Computed values

| crystal | space group | system | theory | volume [Å³ per atom] | measured |
|---|---|---|---|---|---|
| AgCuMgSnTe4 | #16 | superlattice, 1/1 stacking | PBEsol | 30.9 | - |
| BaMg2Co | Cmcm | - | MACE-MPA-0 (machine-learned potential) | 26.4 | - |
| hexagonal beta-CCuNS | - | - | r²SCAN | 16.9 | CCuNS (Pbca): volume = 16.53 Å³/atom (diffraction) |
| ordered Ba0.5Sr0.5O2 | #12 | superlattice, 1/1 stacking | AM05 | 15.3 | - |
| 1T-PtSe2 | P-3m1 | - | r²SCAN+D3(BJ) | 21.0 | volume = 20.18 Å³/atom (diffraction) |
| CGa2NZr6 | #12 | superlattice, 1/1 stacking | r²SCAN | 17.5 | - |
| S2Se2VZn2 | #5 | superlattice, 1/1 stacking | SevenNet-l3i5 (machine-learned potential) | 23.2 | - |
| ordered Fe3Si0.5Ge0.5 | #115 | superlattice, 2/2 stacking | PBEsol | 11.3 | - |
| YPtSiGe | Amm2 | 1 + 1 superlattice | PBEsol | 18.5 | - |
| TiAl2 | Cmmm | - | r²SCAN | 15.7 | volume = 16.09 Å³/atom (diffraction) |
| Ga2HgNi2Zn | #47 | superlattice, 1/1 stacking | r²SCAN | 16.0 | - |
| AgAu | #166 | - | PBEsol | 16.8 | - |
| AlB4Mg | #191 | superlattice, 2/2 stacking | PBEsol | 8.9 | - |
| MgPb2S4Sn | #12 | - | r²SCAN | 23.9 | - |
| MgCdY6Al4 | P4/mmm | 2 + 2 superlattice | HSE06 | 24.4 | - |
| NiAs-type BaO | - | - | r²SCAN | 20.5 | - |
| B4SbAsP2 | Pm | 1 + 1 superlattice | PBEsol | 13.5 | - |
| ordered YZn0.5Mg0.5 | #123 | - | r²SCAN | 25.1 | - |
| Hf3Nb3Sn2 | #148 | superlattice, 2/2 stacking | PET-OMat-S (machine-learned potential) | 20.3 | - |
| Au2Ba2In | #71 | - | PET-MAD-S 1.6 (machine-learned potential) | 30.9 | - |
| CuPdSn | #139 | - | r²SCAN | 16.6 | - |
| O2Zr | #62 | - | r²SCAN | 14.4 | O2Zr (P21/c): volume = 11.88 Å³/atom (diffraction) |
| Co4Fe | #87 | - | PBEsol | 10.6 | - |
| BaCaCuGe3Zn4 | #25 | superlattice, 1/1 stacking | PET-OMAD-S (machine-learned potential) | 19.2 | - |
| ordered Cd0.5Hg0.5Se | #166 | - | PET-OMAD-S (machine-learned potential) | 22.6 | - |
| BaBiHMg | #129 | - | PET-OMat-S (machine-learned potential) | 27.0 | - |
| PbSnZr6 | #164 | superlattice, 2/2 stacking | r²SCAN | 22.6 | - |
| HInSnSr | #156 | - | HSE06 | 24.8 | - |
| V2IrRh | Cmmm | 2 + 2 superlattice | PET-OMat-S (machine-learned potential) | 13.8 | - |
| BaHMgP | #156 | - | PBEsol | 20.3 | - |
| AsNbSi | #129 | - | r²SCAN | 16.2 | volume = 16.04 Å³/atom (diffraction) |
| CuMoTi | #129 | - | r²SCAN | 14.5 | - |